- HgS (mercury sulfide) (P3m1, #156): Stillinger-Weber (force field) V/N 25.1 A^3/atom [lab value: HgS (F-43m): volume = 25.05 Å³/atom (diffraction)]
- Cu3Ga3SeS5 (P31m, #157): HSE06 V/N 17.6 A^3/atom
- Sn3YN4 (P6_3/mmc, #194): PET-OMAD-S (machine-learned potential) V/N 14.2 A^3/atom
- NiKO6I (P312, #149), +1.2% axial strain in the [0001] direction: HSE06 V/N 14.5 A^3/atom